Computed values

Within PET-OMat-S (machine-learned potential), Fe2 Mn1 (P3̄m1, No. 164) is found to have an atomic volume of 11.2 Å^3/atom.

diamond cubic Si was studied in revTPSS, where its atomic volume equals 20.1 Å^3/atom. When Si (Fd-3m) is measured, the volume is 20.02 Å³/atom (298 K, diffraction).

Al1 O4 Ta1 (C2/c, No. 15) (+2.25% biaxial strain in (001), no Poisson relaxation) was studied in PBEsol, where its strain energy equals 12.05 meV per atom and its avg. in-plane stress (+ = tension) equals 8.722 GPa.

Sb3 Sc1 Se3 Te3 (R3m, No. 160) was studied in PET-OMat-S+D3(BJ) (machine-learned potential), where its atomic volume equals 28.2 Å^3/atom.

Cu1 Ti1 (P4/mmm, No. 123) was studied in EAM (force field), where its atomic volume equals 14.7 Å^3/atom. Measurements on Cu1 Ti1 (P4/mmm) find a volume of 14.08 Å³/atom (diffraction).

Within PBE, delta′-Ti2N (I41/amd) (-2% biaxial strain in the (100) plane) is found to have a density of states within about 0.2 eV of the Fermi energy of 0.440 states/eV per atom.

Within r²SCAN, Cr1 O2 Pd1 (C2/m, No. 12) is found to have a largest local magnetic moment (spin contribution) of 2.790 μB. Experiment gives Cr1 O2 Pd1 (delafossite, R-3m) an ordered moment of 2.2 μB (single crystal, for Cr, 2 K, single-crystal neutron diffraction).

Al1 N6 Nb4 Zr1 (P3m1, No. 156) was studied in PET-OMat-S (machine-learned potential), where its elastic stiffness constant C44 equals 160.8 GPa.

Within rVV10, As1 B2 Ga2 N3 (Pmm2, No. 25) (under an applied pressure of 4 GPa) is found to have a calculated min. direct gap of 0.556 eV.

Within LDA, As1 P2 Sb1 (P1, No. 1) ([010]–[100] shear strain: +6.75%) is found to have a softest optical mode frequency at q = 0 (negative if unstable) of 86.52 cm⁻¹.

Within PBE, As1 Ga4 P1 Sb2 (P4̄m2, No. 115) ([110]–[001] shear strain: +2.25%) is found to have a strain energy of 1.677 meV per atom and a tangential stress of 0.923 GPa.

Within PBE+D3(BJ), Ag1 Al1 O1 Se1 (Pmm2, No. 25) (under an applied pressure of 0.5 GPa) (remark: doubtful) is found to have a density of states within about 0.2 eV of the Fermi energy of 0.129 states/eV per atom.